Simulation summary

monoclinic Mg₃Zn₃SSe₅ [Cm], superlattice, 2/2 stacking; r2SCAN meta-GGA; volumetric mass density 4.044 g/cm^3; average distance from each atom to its closest neighbor 2.448 Å; length of lattice vector a 7.034 Å; unit cell dimension b 12.19 Å; c-axis lattice parameter 13.54 Å; interaxial angle β in the conventional cell 99.97 deg
VTeSe, 2D form, bilayer, one layer rotated by 180°, Se directly above V; vdW-DF; largest local magnetic moment (spin contribution) 0.988 μ_B
hexagonal LuAuGe [P6₃mc]; rev-vdW-DF2; V/N 20.0 Å3/atom; vs experiment: volume = 19.68 Å³/atom (diffraction)
tetragonal AlInGa₂Sb₄ [P-4m2], superlattice, 1/1 stacking; r2SCAN+D3(BJ) (remark: doubtful: the gap is so narrow that the bands may be inverted); hole eff. mass (directional harmonic avg.) 0.046 m0